Simulation summary

HSE06@PBE predicts that Sn3S2Se4 (R3, no. 146) (at p = 1 GPa) has a theoretical energy band gap of 1.10 eV. HSE06 hybrid DFT predicts that Sc2Ge2Te5 (P-3m1, no. 164) ((0001)-plane biaxial strain: -0.8%) has a theoretical energy band gap of 0.93 eV. PBE0 predicts that WCr3O12 (Pm, no. 6) has a theoretical energy band gap of 2.90 eV. HSE06@PBE predicts that CaInAs (P3m1, no. 156) has a theoretical energy band gap of 0.30 eV. LAK gives zinc-blende AlP (F-43m) (+1.5% uniaxial strain along [001]) a theoretical energy band gap of 2.34 eV. Experimentally, unstrained AlP (F-43m) has a band gap of 2.45 eV (300 K, indirect). RPBE predicts that In2GaAs2Sb (P3m1, no. 156) has a theoretical energy band gap of 0.00 eV. GGA-PBEsol gives lead metastannate (P4mm, no. 99) a theoretical energy band gap of 1.20 eV. Experimentally, PbSnO3 (Fd-3m) has a band gap of 2.8 eV (powder, UV-vis diffuse reflectance). DFT-LDA gives anti-CdI2-type dititanium oxide a theoretical energy band gap of 0.00 eV. GW (G0W0 from LDA) predicts that zinc-blende gallium nitride (F-43m, no. 216) ((001)-plane biaxial strain: +2%) has a theoretical energy band gap of 2.76 eV. As measured, unstrained GaN (F-43m) has a band gap of 3.28 eV. GGA-PBEsol gives KLaTiNbO6 (F-43m, no. 216) (+1.6% uniaxial deformation along [111]) a theoretical energy band gap of 0.00 eV. HSE06 hybrid DFT gives Si2P2O (Cmc21, no. 36) a theoretical energy band gap of 2.27 eV. r2SCAN+SOC predicts that SrSc2NbO6 (R32, no. 155) (at p = 3 GPa) has a theoretical energy band gap of 0.00 eV. r2SCAN meta-GGA gives Al3NSb2 (P3m1, no. 156) (in the unit cell of Al3NAs2) a theoretical energy band gap of 0.00 eV. GGA-PBEsol predicts that KLiNb2O6 (R3m, no. 160) (ε_biax = +1.6% in the (0001) plane, all other strains zero) has a theoretical energy band gap of 2.09 eV. PBE0@PBE predicts that NaLiTaNbO6 (R3) (+2% biaxial strain in the (10-10) plane, other dimensions held) has a theoretical energy band gap of 5.70 eV. GGA-PBEsol gives SnSi3Ge4 (Cm) (Cm order with 46% unlike pairs) (remark: doubtful: the gap is so narrow that the bands may be crossed or inverted) a theoretical energy band gap of 0.05 eV. GGA-PBE predicts that chalcopyrite cadmium silicon arsenide (I-42d, no. 122) has a theoretical energy band gap of 0.38 eV. In the lab, it shows a band gap of 1.6 eV (chalcopyrite, 298 K). optB88-vdW gives HfMo3N4 (P-3m1) a theoretical energy band gap of 0.00 eV. GGA-PBE predicts that CoAg2Al3 (P3m1) (-2% uniaxial strain along [1-100]) has a theoretical energy band gap of 0.00 eV. GGA-PBE gives La3FeAl2O9 (P4/mmm) (at 8 GPa) a theoretical energy band gap of 0.00 eV. GW (G0W0 from PBEsol) predicts that GeSiO4 (Cmmm) has a theoretical energy band gap of 5.73 eV. DFT-LDA gives CrMoO6 (P4/mmm) a theoretical energy band gap of 0.00 eV. r2SCAN meta-GGA gives a 2D sheet of GeSSe a theoretical energy band gap of 0.42 eV. HSE06 hybrid DFT predicts that NiPS3 (C2/m) (+1% biaxial strain in the (001) plane) has a theoretical energy band gap of 2.65 eV. As measured, unstrained NiPS3 (C2/m) has a band gap of 1.6 eV.